Simulation summary

| formula | theory | volume [Å³ per atom] | measured |
|---|---|---|---|
| AlB2-type ScB₂ | vdW-DF-cx | 10 | volume 10.08 Å³/atom (diffraction) |